DFT results

HfNb2N3 in P-3m1 was studied in GGA-PBEsol, where its V/N equals 10.8 Å³ per atom.

NiCu₂Al₃ in Fmm2, No. 42 was studied in GGA-PBE, where its DOS within ~0.2 eV of EF equals 0.430 states/eV per atom.

AuB₃O₆ in C2, No. 5 was studied in MACE-MPA-0 (machine-learned potential), where its formation energy equals -1.86 eV atom⁻¹.

Within PBE+U, Ba₂CaMoO₆ in Fm3̄m, No. 225 is found to have a V/N of 15.3 Å³ per atom. As measured, it has a volume of 14.71 Å³/atom (diffraction).

Within GGA-PBE, VAl5 in R-3c (+2% biaxial strain in the (0001) plane, other dimensions held) is found to have a nearest-neighbor distance averaged over all atoms of 2.724 Å, a shortest Al–neighbor distance in the first coordination shell of 2.716 Å and a largest Al–ligand distance in the first coordination shell of 3.109 Å.

Ti2TaCo6Al3 in Pmm2 (+1.5% biaxial strain in the (001) plane, other dimensions held) was studied in GGA-PBEsol, where its magnetization M equals 0.05 μB per atom.

TiTaC2 in R-3m was studied in GGA-PBEsol, where its ρ equals 10.02 g cm⁻³, its nearest-neighbor distance averaged over all atoms equals 2.182 Å, its lattice constant a equals 3.098 Å, its length of lattice vector c equals 15.13 Å and its average nearest-neighbor distance at the 6-coordinate Ti site equals 2.175 Å.

Within PET-OMat-S (machine-learned potential), rhombohedral Sb in R3̄m, No. 166 ([0001], [11̄00] shear strain component = +4.5%) is found to have a strain energy per atom of 4.597 meV atom⁻¹ and a shearing stress of 1.002 GPa.

Within GGA-PBEsol, Ge₁₅Si in Pm, No. 6 (at 2 gigapascals) is found to have a largest Si–ligand distance in the first coordination shell of 2.410 Å and a ΔV/V0 of -2.659 %.

Within GGA-PBEsol, antiperovskite Co₃InN is found to have a magnetization M of 0.53 μB per atom.

Within GGA-PBE, GeTiO₄ in F4̄3m, No. 216 ((001)-plane biaxial strain: -4.5%, cell clamped out of plane) is found to have a nearest-neighbor distance averaged over all atoms of 1.708 Å, a shortest Ti–neighbor distance in the first coordination shell of 1.755 Å and a largest Ti–ligand distance in the first coordination shell of 1.755 Å.

Within GGA-PBEsol, Al6PAs2Sb3 in P3m1 is found to have a ρ of 3.847 g cm⁻³, a nearest-neighbor distance averaged over all atoms of 2.509 Å, a lattice constant a of 4.157 Å, a length of lattice vector c of 20.42 Å and an average nearest-neighbor distance at the 4-coordinate Al site of 2.551 Å.

W₃MoSe₈ in Pmm2, No. 25 (uniaxial [010] strain of +3%) was studied in GFN1-xTB (tight binding), where its calculated energy gap equals 1.40 eV.

Ag in Fm3̄m, No. 225 was studied in GGA-PBEsol, where its DOS within ~0.2 eV of EF equals 0.263 states/eV per atom, its Fermi-surface average of vF equals 14.21 10⁵ m/s and its temperature of fusion (T_fus) equals 1180 K. In experiments on it, the melting point is 960 °C, or 1233 K (fcc).

Within r²SCAN, Rb2Sn2O3 in R-3m is found to have a V/N of 23.3 Å³ per atom. In experiments on it, the volume is 23.07 Å³/atom (diffraction).

ZnTe in F4̄3m, No. 216 was studied in r²SCAN+D4, where its bulk modulus equals 51 GPa. When ZnTe (F-43m) is measured, the bulk modulus is 51 GPa (cubic ZnS type, mean cation polyhedral modulus, equals crystal's by symmetry).

RuFeTe₄ in P2/m, No. 10 was studied in WC, where its V/N equals 22.0 Å³ per atom.

Ti₃W₉Al₄ in C2, No. 5 was studied in GGA-PBE, where its DOS within ~0.4 eV of EF equals 0.724 states/eV per atom.

LiPN₂ in I4̄2d, No. 122 (biaxially strained by -0.5% in the (001) plane) was studied in GGA-PBE, where its hole effective mass (harmonic mean over directions) equals 1.301 m0, its strain energy per atom equals 0.253 meV atom⁻¹ and its ⟨σ∥⟩ (tension positive) equals -0.797 GPa.

Y₃AlO₆ in Cm, No. 8 was studied in GGA-PBE, where its electron band mass equals 0.44 m0.

Within GGA-PBEsol, Hg2SeTe in P3m1 (+3% uniaxial strain along [11-20]) (remark: without LO-TO splitting) is found to have a highest Γ-point phonon frequency of 159 cm-1.

Within SevenNet-l3i5+D3(BJ) (machine-learned potential), ZrGeSi4N8 in R3m (-1% biaxial strain in the (11-20) plane) is found to have a strain energy per atom of 3.014 meV atom⁻¹ and a ⟨σ∥⟩ (tension positive) of -5.172 GPa.

NiAs-type TiS was studied in LDA, where its DOS within ~0.2 eV of EF equals 0.566 states/eV per atom and its Fermi-surface average of vF equals 2.820 10⁵ m/s.

Within GGA-PBE, Ba₂TiSnO₆ in P4/mmm, No. 123 (biaxially strained by +0.75% in the (001) plane) is found to have a relative change in the (001) interplanar spacing of -0.514 %.